PtTh in No. 63 / linear response in r2SCAN / r2SCAN electron-phonon coupling strength 0.35
MnP-type PW in No. 62 / linear response in r2SCAN / r2SCAN electron-phonon coupling strength 0.48; vs lab value: electron–phonon coupling constant 0.453 (single crystal, by McMillan's formula, McMillan formula)
Pt4Tm3 in No. 148 / linear response in r2SCAN / r2SCAN electron-phonon coupling strength 0.28
InNb5Zr2 in No. 123 / linear response in r2SCAN / r2SCAN electron-phonon coupling strength 1.19
Mg2NiAl3 in P63/mmc / linear response in r2SCAN / r2SCAN electron-phonon coupling strength 0.29
Ti2GaN in P63/mmc / linear response in r2SCAN / r2SCAN electron-phonon coupling strength 0.29
S4Sc3 in No. 65 / linear response in r2SCAN / r2SCAN electron-phonon coupling strength 0.23
Pt6SnTi in No. 139 / linear response in r2SCAN / r2SCAN electron-phonon coupling strength 0.16
C2LiMgO3TaTi2 in No. 160 / linear response in r2SCAN / r2SCAN electron-phonon coupling strength 0.41
OsSm3 in No. 62 / linear response in r2SCAN / r2SCAN electron-phonon coupling strength 0.46
A15 Nb3Os in No. 223 / linear response in r2SCAN / r2SCAN electron-phonon coupling strength 0.51
Ag7SeTl in No. 129 / linear response in r2SCAN / r2SCAN electron-phonon coupling strength 0.36